DFT results

| Formula | Space group | Functional | Result | measured |
|---|---|---|---|---|
| Tl2UTe2O8 | P-1 | r²SCAN shifted to the HSE06 gap | refractive index at 589 nm (at 26° from b) 2.03; refractive index at 589 nm (at 45° from a) 2.11; refractive index at 589 nm (at 24° from c) 2.18 | - |
| Hf3Pd4Sb4 | I-42m | r²SCAN shifted to the HSE06 gap | refractive index at 589 nm (across c) 4.88; refractive index at 589 nm (along c) 5.19 | - |
| Fr3As2Br9 | #164 | r²SCAN+rVV10 shifted to the HSE06 gap | refractive index at 589 nm (across c) 2.45; refractive index at 589 nm (along c) 2.47 | - |
| Cs2Pb3 | #15 | r²SCAN shifted to the HSE06 gap | refractive index at 589 nm (at 7° from c) 3.45; refractive index at 589 nm (nearly perpendicular to the bc plane) 2.99; refractive index at 589 nm (along b) 4.12 | - |
| PbBiS2Br | #11 | r²SCAN+rVV10 shifted to the HSE06 gap | refractive index at 589 nm (nearly perpendicular to the bc plane) 2.78; refractive index at 589 nm (at 3° from c) 3.12; refractive index at 589 nm (along b) 3.44 | - |
| Rb3ReH8 | #121 | r²SCAN shifted to the HSE06 gap | refractive index at 589 nm (across c) 1.85; refractive index at 589 nm (along c) 1.81 | - |
| Cs4HSeCl | #107 | r²SCAN+rVV10 shifted to the HSE06 gap | refractive index at 589 nm (across c) 1.89; refractive index at 589 nm (along c) 1.88 | - |
| CeO(SeO4) | #15 | r²SCAN shifted to the HSE06 gap | refractive index at 589 nm (along b) 1.74; refractive index at 589 nm (perpendicular to the bc plane) 1.74; refractive index at 589 nm (along c) 2.03 | - |
| RbInBr6 | #1 | r²SCAN+rVV10 shifted to the HSE06 gap | refractive index at 589 nm (at 38° from c) 1.78; refractive index at 589 nm (at 37° from b) 1.82; refractive index at 589 nm (at 42° from a) 2.67 | - |
| RbPb2VCl8 | #10 | r²SCAN+U+rVV10 shifted to the HSE06 gap | refractive index at 589 nm (at 32° from c) 1.92; refractive index at 589 nm (along b) 1.95; refractive index at 589 nm (at 33° from a) 1.96 | - |
| Sr2SiO4 | #11 | r²SCAN shifted to the HSE06 gap | refractive index at 589 nm (along b) 1.73; refractive index at 589 nm (at 47° from c) 1.74; refractive index at 589 nm (at 31° from a) 1.75 | Sr2SiO4 (P21/c): refractive index 1.7275 (at 589 nm, least principal value, immersion) |
| Tl3YBi2Se6 | #12 | r²SCAN+rVV10 shifted to the HSE06 gap | refractive index at 589 nm (along b) 4.47; refractive index at 589 nm (nearly perpendicular to the bc plane) 4.48; refractive index at 589 nm (at 4° from c) 4.70 | - |
| Np(HPO3)2 | #12 | r²SCAN+rVV10 shifted to the HSE06 gap | refractive index at 589 nm (along c) 1.65; refractive index at 589 nm (along b) 1.72; refractive index at 589 nm (along a) 1.73 | - |
| W3MoTe2Se6 | #187 | r²SCAN shifted to the HSE06 gap+SOC | refractive index at 589 nm (across c) 4.65; refractive index at 589 nm (along c) 3.49 | - |
| RbBaVS4 | #11 | r²SCAN+rVV10 shifted to the HSE06 gap | refractive index at 589 nm (at 33° from c) 2.40; refractive index at 589 nm (at 14° from a) 2.57; refractive index at 589 nm (along b) 2.58 | - |
| Rb2TcIBr5 | #107 | r²SCAN+rVV10 shifted to the HSE06 gap | refractive index at 589 nm (across c) 2.27; refractive index at 589 nm (along c) 2.41 | - |
| BaHgGeS4 | Ama2 | r²SCAN+rVV10 shifted to the HSE06 gap | refractive index at 589 nm (along a) 2.34; refractive index at 589 nm (along b) 2.40; refractive index at 589 nm (along c) 2.55 | - |
| C2H8Cl6CuNZr | P21/c | r²SCAN+rVV10 shifted to the HSE06 gap | refractive index at 589 nm (perpendicular to the bc plane) 1.81; refractive index at 589 nm (along b) 1.82; refractive index at 589 nm (along c) 1.96 | - |
| MgPtCl6 | #12 | r²SCAN+rVV10 shifted to the HSE06 gap | refractive index at 589 nm (along b) 2.17; refractive index at 589 nm (at 54° from a) 2.21; refractive index at 589 nm (at 34° from c) 2.28 | - |
| SrMg2(AsO4)2 | #2 | r²SCAN shifted to the HSE06 gap | refractive index at 589 nm (at 11° from b) 1.70; refractive index at 589 nm (at 30° from c) 1.71; refractive index at 589 nm (at 18° from a) 1.72 | - |
| C14H10N2O6V | #2 | r²SCAN+rVV10 shifted to the HSE06 gap | refractive index at 589 nm (at 34° from a) 1.56; refractive index at 589 nm (at 23° from b) 1.90; refractive index at 589 nm (at 56° from c) 2.08 | - |
| CaMgSi2O6 | #15 | r²SCAN shifted to the HSE06 gap | refractive index at 589 nm (at 4° from a) 1.60; refractive index at 589 nm (along b) 1.61; refractive index at 589 nm (nearly perpendicular to the ab plane) 1.62 | refractive index 1.69 (diopside, single crystal, at 589 nm, mean of principal indices) |
| wolframite-type MgWO4 | - | r²SCAN shifted to the HSE06 gap | refractive index at 589 nm (along b) 2.09; refractive index at 589 nm (at 34° from a) 2.17; refractive index at 589 nm (at 35° from c) 2.20 | refractive index 2.016 (at 1064 nm, middle principal value, prisms) |
| Li2AgCaF8 | #12 | r²SCAN shifted to the HSE06 gap | refractive index at 589 nm (at 4° from a) 1.92; refractive index at 589 nm (along b) 1.99; refractive index at 589 nm (nearly perpendicular to the ab plane) 2.14 | - |
| Ta3Sb(PO4)6 | #146 | r²SCAN shifted to the HSE06 gap | refractive index at 589 nm (across c) 1.82; refractive index at 589 nm (along c) 1.81 | - |
| C12H6F2N2O2 | #2 | r²SCAN+rVV10 shifted to the HSE06 gap | refractive index at 589 nm (at 26° from b) 1.50; refractive index at 589 nm (at 29° from c) 1.99; refractive index at 589 nm (at 18° from a) 2.09 | - |
| TiP2O7 | #14 | r²SCAN shifted to the HSE06 gap | refractive index at 589 nm (perpendicular to the ab plane) 1.74; refractive index at 589 nm (along a) 1.82; refractive index at 589 nm (along b) 1.83 | - |
| Co2HTeO6 | #1 | r²SCAN+U shifted to the HSE06 gap | refractive index at 589 nm (nearly perpendicular to the ab plane) 1.99; refractive index at 589 nm (at 49° from b) 2.11; refractive index at 589 nm (at 20° from a) 2.15 | - |
| Sb3NS3 | #176 | r²SCAN+rVV10 shifted to the HSE06 gap | refractive index at 589 nm (across c) 3.16; refractive index at 589 nm (along c) 2.35 | - |
| Na2ThNpN4 | #10 | r²SCAN shifted to the HSE06 gap | refractive index at 589 nm (nearly perpendicular to the bc plane) 2.34; refractive index at 589 nm (along b) 3.02; refractive index at 589 nm (at 5° from c) 3.05 | - |
| NaCa2NpO6 | #146 | r²SCAN shifted to the HSE06 gap | refractive index at 589 nm (across c) 2.02; refractive index at 589 nm (along c) 1.99 | - |
| BaInAlTe4 | #125 | r²SCAN+rVV10 shifted to the HSE06 gap | refractive index at 589 nm (across c) 2.87; refractive index at 589 nm (along c) 3.25 | - |